PBEsol run on InSc3O6 (R3, no. 146) finished: average volume per atom = 11.8 Å^3/atom
r2SCAN run on anti-NiAs-type NbN(10-10) surface, 7.7 Å film finished: average nearest-neighbour interatomic distance = 2.157 Å, distance between the top and bottom atomic planes of the slab = 6.447 Å, separation of the closest pair of atoms = 2.130 Å
LDA run on rock-salt HfN finished: density of states within about 0.2 eV of the Fermi energy = 0.301 states/eV per atom, Fermi velocity averaged over the Fermi surface = 11.00 10⁵ m/s
PBEsol run on CuMnO2 (P-1, no. 2), Li replacing Cu (Li_Cu), 1 in 8 finished: net μ_spin per cell = 0.000 μB, largest on-site spin moment = 3.030 μB
PBE run on zinc-blende ZnO finished: average volume per atom = 12.4 Å^3/atom [experiment: ZnO (P63mc): volume = 11.90 Å³/atom (298 K, diffraction)]
PBE run on ZrGa2-type TiAl2(010) surface, 18.2 Å film finished: density of states within about 0.2 eV of the Fermi energy = 0.469 states/eV per atom
r2SCAN run on ZrTa2C3 (P-3m1, no. 164) finished: lattice constant a = 3.207 Å, unit-cell edge length c = 7.869 Å
HSE06@PBE run on InAl2P3(11-20) surface (P3m1, no. 156), 6.0 Å film finished: CBM depth below vacuum = 4.68 eV